compound & symmetry & theory & result & experiment \\
\hline
orthorhombic YNiC$_2$ & Amm2 & BLYP & volume 12.8 Å³/atom & - \\
thenardite (sodium sulfate) & Fddd & DFT-LDA & electronic permittivity 2.34 & - \\
L12 YPd$_3$ & - & HSE06 hybrid DFT & net magnetic moment 0.00 μB/atom & - \\
trigonal (NH$_4$)$_6$Sb$_4$(SO$_4$)$_3$F$_{12}$ & P3 & r²SCAN+D3 & volume 10.0 Å³/atom & - \\
alpha-alumina & R-3c & PBE0 & lattice constant a 4.753 Å; lattice constant c 12.977 Å & a = 4.759 Å (sapphire, single crystal) \\
monoclinic osmium digermanide (OsGe$_2$) & C2/m & BLYP & lattice constant a 9.224 Å; lattice constant b 3.232 Å; lattice constant c 7.899 Å; cell angle β 119.28 degrees & - \\
CsCl-type LuIr & - & revPBE+D3 & net magnetic moment 0.00 μB/atom & - \\
sulvanite copper niobium selenide & - & AM05 & calculated band gap 1.38 eV & band gap = 2.14 eV (powder, optical absorption) \\